crystal; symmetry; observed; theory; average volume per atom [A^3/atom]
MgRhSb; Pnma; -; r²SCAN; 19
Hg3PCl3; P-3m1; -; r²SCAN; 27
layered α-lithium aluminium oxide; -; LiAlO2 (P41212): volume = 10.43 Å³/atom (345 K, diffraction); r²SCAN+rVV10; 8
potassium cuprate(III); Cmcm; volume = 17.33 Å³/atom (diffraction); r²SCAN+rVV10; 17
La2Ru2Al; P21/c; -; r²SCAN; 22
rorisite (calcium chlorofluoride); P4/nmm; volume = 17.23 Å³/atom (diffraction); r²SCAN+rVV10; 17
CaMgBe4As4; P-3m1; -; r²SCAN+rVV10; 17
PaPd2Sn; Fm-3m; -; r²SCAN; 20